Computed values

crystal	space group	system	method	remark	result	experiment
ordered Sc0.75Al0.25N	Cmmm	-	r²SCAN	-	min. optical phonon freq. at Γ (imag. as negative) 180.2 1/cm	-
WSeTe	P-6m2	-	rev-vdW-DF2	-	average volume per atom 22.9 Å³ per atom	-
double perovskite Ba2ScNbO6	Fm-3m	-	SevenNet-0+D3(BJ) (machine-learned potential)	-	min. optical phonon freq. at Γ (imag. as negative) 89.74 1/cm	-
Cu4PtCo2	R3m	-1.2% equibiaxial strain in (0001)	GGA-PBE	-	DOS near E_F (about ±0.2 eV) 0.752 states/eV per atom; near-E_F spin polarization -56.79 %; maximum local spin moment 1.691 μ_B	-
MoRuN2	P-3m1	-	GGA-PBEsol	-	calculated E_g 0.00 eV	-
Al4Te2SeS	P3m1	-	PBE+D3(BJ)	-	hole effective mass m_h* harmonically averaged over directions 0.381 m0	-
Rb3Cl2Br	P-3m1	in the Cs3Cl2Br lattice	GGA-PBE	without LO-TO splitting	highest Γ-point phonon frequency 90 1/cm	-
α-molybdenum diboride	-	sheared by +2.25% between the [0001] and [11-20] axes	DFT-LDA	doubtful: differences from other cells or methods may come from unequal k-meshes, smearings or other settings	min. optical phonon freq. at Γ (imag. as negative) 291.1 1/cm	-
rock-salt ZnO	Fm-3m	-1% biaxial strain in the (001) plane	DFT-LDA	-	ΔE vs. the undeformed cell 1.543 meV/atom; mean in-plane stress (negative in compression) -2.740 GPa	-
ordered Ge0.25Si0.75	R3m	+2% biaxial (0001) strain at constant perpendicular cell length	GGA-PBEsol	without LO-TO splitting	highest Γ-point phonon frequency 468 1/cm	Ge0.25Si0.75 (diamond-type random alloy, Fd-3m): highest zone-centre phonon 502 cm⁻¹ (film, 300 K, Raman scattering)
TaLi2AsO6	P4/m	-	PET-OMat-S (machine-learned potential)	-	bulk modulus 162 GPa	-
orthorhombic lanthanum lutetium oxide	-	+2% strain applied along the [001] axis	GGA-PBEsol	-	lattice parameter along the a axis 5.940 Å; b-axis lattice constant 8.272 Å; lattice constant c 5.899 Å; D_calc 8.293 g/cc; mean distance to the closest neighbouring atom 2.237 Å; shortest bond length from Lu to its first coordination sphere 2.201 Å	-
ordered Ge1.5Si1.5N4	Pm	+1% equibiaxial strain in (100)	HSE06@PBE	-	calculated E_g 4.27 eV	-
HfPbSi2O8	I-4m2	-	GGA-PBE	-	electron effective mass 0.34 m0	-
ScGe2SbTe5	P3m1	-1.5% biaxial strain in the (0001) plane	GLLB-SC	-	calculated lowest direct band-gap energy E_dir 0.718 eV	-
NbTaO5	Imma	-	HSEsol	-	calculated lowest direct band-gap energy E_dir 3.289 eV	-
SnBi	I-4m2	-	GGA-PBE	-	DOS near E_F (about ±0.2 eV) 0.540 states/eV per atom; average electron speed at the Fermi level 10.52 10⁵ m/s; energy difference ΔE with respect to the Cmce phase 2.49 meV/atom	-
SrCdPF	P4/nmm	on the lattice of BaCdPF	revPBE+SOC	-	calculated lowest direct band-gap energy E_dir 0.978 eV	-
In3AsSb2	I-4m2	-	PBEsol+D3(BJ)	-	min. optical phonon freq. at Γ (imag. as negative) 34.28 1/cm	-
Ag6GeCrS8	Pm	-2% equibiaxial strain in (010)	GGA-PBEsol	-	lattice parameter along the a axis 6.422 Å; b-axis lattice constant 7.889 Å; lattice constant c 6.587 Å; D_calc 5.117 g/cc; mean distance to the closest neighbouring atom 2.269 Å; shortest bond length from S to its first coordination sphere 2.081 Å	-
MnP-type palladium monosilicide	-	-	GGA-PBEsol	-	D_calc 7.680 g/cc; mean distance to the closest neighbouring atom 2.431 Å; lattice parameter along the a axis 5.544 Å; b-axis lattice constant 3.448 Å; lattice constant c 6.086 Å; average distance from the Pd site to its 10 nearest neighbors 2.650 Å	density 7.693 g/cm³ (MnP type, X-ray density), a = 5.599, b = 3.381, c = 6.133 Å (diffraction, on the paper's own axes)
WZrS3Se	-	sheet	DFT-LDA	doubtful: it includes the strain energy of another functional's geometry	formation enthalpy -1.05 eV/atom	-
Pd3RuSi8	C2/m	at p = 4.5 GPa	GGA-PBE	-	average volume per atom 15.4 Å³ per atom	-
ordered Si1.5Ge0.5C	P3m1	at p = 1 GPa	rev-vdW-DF2	-	DOS near E_F (about ±0.4 eV) 0.241 states/eV per atom	-